DFT results

GGA-PBEsol predicts that the neutral Sc vacancy (V_{Sc}) in monoclinic AsBaO5Sc [C2/c] (32-atom cell, from the pure elements) has a defect formation energy of 12.54 eV.

r²SCAN+SOC gives monoclinic HfInZr4 [P2/m] a density of states within about 0.4 eV of the Fermi level of 1.080 states/eV per atom.

GGA-PBEsol gives Hf3TiC4 [Pmmm] a density of states within about 0.4 eV of the Fermi level of 0.151 states/eV per atom.

GGA-PBEsol predicts that the (100) surface of Nb2MnSi2 [P4/mbm] (9.5 Å film) (remark: not the ground state) has a surface energy of 2.88 J/m².

v2-sregTM gives cubic Ag3AsO4 [P-43n] a density of states within about 0.4 eV of the Fermi level of 0.302 states/eV per atom.

r²SCAN-L predicts that monoclinic O8W3 [P2/c] has a density of states within about 0.4 eV of the Fermi level of 0.422 states/eV per atom.

GGA-PBEsol gives Hf substituting for Ti (6-fold site) in Ti5CuSb2 [I4/mcm] (5% Hf) a density of states within about 0.4 eV of the Fermi level of 1.167 states/eV per atom.

DD-PBE0 predicts that neutral Mo on the Te site (Mo_{Te}) in rhombohedral ordered MoSe1.5Te0.5 [R3m] (24-atom cell) (remark: doubtful) has a calculated widest gap near the Fermi level of 0.272 eV and a calculated gap between filled and empty levels of 0.272 eV. Experimentally, MoSe1.5Te0.5 (alloy, P63/mmc) has an optical gap of 1.42 eV (1 layer, photoluminescence peak).

GGA-PBEsol predicts that the orthorhombic CoTi3(100) surface [Imm2] (5.7 Å film) has a calculated band gap of 0.00 eV. Experiment gives bulk CoTi3 (phase not stated) a band gap of 0 eV (a metal, no gap).

GGA-PBEsol predicts that a F-on-C substitution (F_{C}) in orthorhombic CPSc3 [Cmcm] (1 in 6) has a substitution energy of -3.75 eV.

SevenNet-0+D3(BJ) (machine-learned potential) predicts that rhombohedral CaIn4O9Sr2 [R32] (remark: doubtful: the cell and its end members may not have kept one structure) has an energy of mixing from Sr3In4O9 and Ca3In4O9 in the R32 structure of 7.455 meV/atom.

OFR2 predicts that neutral Co on the Nb site (Co_{Nb}) in cubic Co2CuNb [Fm-3m] (32-atom cell) has a density of states within about 0.4 eV of the Fermi level of 0.733 states/eV per atom, a spin polarisation near the Fermi level of -10.51 %, a net spin moment of the cell of 6.045 μB and a largest spin moment on one atom of 1.979 μB.

HSE gives As substituting for S (site 3 of 3) in Sn2S3Se [Cm] (8.33% As) a calculated widest gap near the Fermi level of 0.780 eV, a calculated gap between filled and empty levels of 0.000 eV, a net spin moment of the cell of 1 μB and a largest spin moment on one atom of 0.260 μB.

N12-SX predicts that the tetragonal ordered Cd0.8Zn0.2Te(100) surface [I-4] (20.2 Å film) has a calculated band gap of 1.57 eV. In experiments on Cd0.8Zn0.2Te (alloy, F-43m), the optical gap is 1.57 eV (300 K, transmission cut-on energy, optical transmission).

HSE predicts that an Al-on-Se substitution (Al_{Se}) in tetragonal Cl4Cs2F2Se [I4/mmm] (1 in 4) has a calculated widest gap near the Fermi level of 2.994 eV, a calculated gap between filled and empty levels of 0.496 eV, a net spin moment of the cell of 1 μB and a largest spin moment on one atom of 0.143 μB.

PET-OMAD-S+D3(BJ) (machine-learned potential) predicts that a sheet of triclinic ClHgTe [P-1] (1 layer) has an energy of formation of -0.18 eV per atom.

r²SCAN gives the orthorhombic CuS2Y(100) surface [Pnma] (19.9 Å film) an ionization potential of 5.58 eV.

r²SCAN gives a neutral Ir vacancy in ZrIrCo4 [F-43m] (24-atom cell) a mean outward shift of the defect site's first shell of neighbours of 0.023 Å and a largest shift of a host atom of 0.058 Å.

GGA-PBEsol predicts that Hf2Zn2Ga [Cmmm] has a lowest optical phonon at the zone centre (negative if imaginary) of 73.16 cm⁻¹.

GGA-PBEsol predicts that the (110) surface of TiNiCuAl [F-43m] (10.4 Å film) has a surface energy of 2.09 J/m².

MACE-MPA-0 (machine-learned potential) predicts that the neutral O vacancy (V_{O}) (next to 1 Rh) in trigonal Ba3BiO9Rh2 [P-3m1] (30-atom cell, from the pure elements) has a defect formation energy of 1.63 eV.

mBEEF gives a Hf-on-Ca substitution (Hf_{Ca}) in alpha-ThSi2-type CaSi2 (1 in 10) (remark: doubtful: it includes the strain energy of another functional's geometry) a substitution energy of 1.15 eV.

rVV10 predicts that a sheet of rhombohedral HfPt2S6 [R-3] (1 layer) has a cleavage energy of 0.39 J/m².

PET-OMAD-S (machine-learned potential) gives tetragonal InLa2Zn2 [P4/mbm] (remark: without LO-TO splitting) a top optical phonon of 162 cm⁻¹.

HSE predicts that the (11-20) surface of YGaN2 [P3m1] (7.0 Å film) has a calculated smallest direct gap of 2.472 eV.

HSE06+D3(BJ) gives a sheet of monoclinic ordered Sn0.8Ge0.2S0.8Se1.2 [Cm] (1 layer) (remark: doubtful: it includes the strain energy of another functional's geometry) an energy of formation of -0.33 eV per atom.

r²SCAN gives a neutral Al-on-Zn antisite (next to 2 Al, 2 Mo and 6 Zn) in Mo2Zn9Al3 [P-3m1] (42-atom cell) a mean outward shift of the defect site's first shell of neighbours of 0.015 Å and a largest shift of a host atom of 0.048 Å.

GGA-PBEsol gives the neutral Sc vacancy (V_{Sc}) in tetragonal MnPt2Sc [P4/mmm] (32-atom cell) a density of states within about 0.4 eV of the Fermi level of 0.467 states/eV per atom, a spin polarisation near the Fermi level of -60.88 %, a net spin moment of the cell of 33.23 μB and a largest spin moment on one atom of 3.820 μB.

SCAN+rVV10 gives the cubic KNa2P(110) surface [Fm-3m] (5.1 Å film) (remark: doubtful: it includes the strain energy of another functional's geometry) a surface energy of 0.38 J/m².

HISS+SOC predicts that the hexagonal Au2BaGa2Hf(11-20) surface [P-6m2] (6.7 Å film) has a density of states within about 0.2 eV of the Fermi level of 0.374 states/eV per atom.

MACE-MPA-0 (machine-learned potential) predicts that orthorhombic B6CaV2 [Immm] has an elastic Debye temperature of 994.6 K.

r²SCAN gives the tetragonal Ag4Cl5Na(100) surface [I4/mmm] (7.7 Å film) an electron affinity of 3.90 eV.